According to GGA-PBE, CoNi5Al6 (space group P2/m) (-1.6% equibiaxial strain in (001)) has a density of states within about 0.4 eV of the Fermi level of 0.493 states/eV per atom, a spin polarisation near the Fermi level of -0.11 %, a largest spin moment on one atom of 0.204 μB, an energy relative to the unstrained cell of 3.914 meV/atom and a mean in-plane stress, positive in tension of -3.199 GPa.
At the LAK level, rock-salt LaN (space group Fm-3m) shows a volume of 19 Å³/atom. As measured, it has a volume of 18.30 Å³/atom (diffraction).
According to GGA-PBE, Sc3PbC (space group Pm-3m) (-0.75% equibiaxial strain in (001)) has a density of states within about 0.2 eV of the Fermi level of 0.519 states/eV per atom, an energy relative to the unstrained cell of 1.619 meV/atom and a mean in-plane stress, positive in tension of -1.816 GPa.
According to vdW-DF2, CuAu-ordered InGaP2 (space group P-4m2) (remark: doubtful: the gap is so narrow that the bands may be crossed or inverted) has a calculated smallest direct gap of 0.117 eV. In experiments on InGaP2 (alloy, F-43m), the band gap is 1.9 eV (295 K).
According to PET-MAD-S 1.6 (machine-learned potential), ordered Sn0.5Ge0.5S0.25Te0.75 (space group Cm) (-2% equibiaxial strain in (010)) has an energy relative to the unstrained cell of 4.580 meV/atom and a mean in-plane stress, positive in tension of -1.340 GPa.
At the DFT-LDA level, Al3BP2As2 (space group Pmm2) shows a lowest optical phonon at the zone centre (negative if imaginary) of 75.28 cm⁻¹.
At the MACE-MPA-0 (machine-learned potential) level, TaRu2Ag (space group Fm-3m) shows a volume of 16 Å³/atom.
According to rev-vdW-DF2, PdSeS (space group P2_1/c) has a bulk modulus of 51 GPa.
At the rev-vdW-DF2 level, a sheet of Sn2Cd2S3Te shows a mean distance to the nearest neighbour of 2.698 Å, a height between the outermost atoms of 8.798 Å, a lattice constant a of 4.083 Å, a lattice constant b of 4.100 Å and a mean distance from the Cd site to its first shell of neighbours of 2.821 Å.
According to MACE-MPA-0 (machine-learned potential), Mn2Fe3Ni7 (space group Fmmm) (-1% equibiaxial strain in (001)) has an energy relative to the unstrained cell of 2.808 meV/atom and a mean in-plane stress, positive in tension of -3.977 GPa.
At the MACE-MPA-0 (machine-learned potential) level, ordered Ba0.5Ca0.5TiO3 (space group P4mm) (+2% equibiaxial strain in (001)) shows a volume of 13 Å³/atom.
At the BLYP level, OsSe2 (space group Pa-3) shows a calculated band gap of 0.0 eV.